GW (G0W0 from r²SCAN) gives Cu₂SiSe₃ (#9) a calculated band gap of 1.4 eV.

GW (G0W0 from r²SCAN) predicts that Ti₃SnO₇ (#11) has a calculated band gap of 2.9 eV.

G0W0 from r²SCAN predicts that Ti₃O₅(OH)₂ (#12) (structure relaxed with r2SCAN+rVV10) has a calculated band gap of 5.0 eV. As measured, Ti3O5(OH)2 (layered trititanate, C2/m) has a band gap of 3.65 eV (nanostructure, UV-vis diffuse reflectance).

HSE06 predicts that Rb2CuCrSe4 (Fddd) has a calculated band gap of 0.3 eV.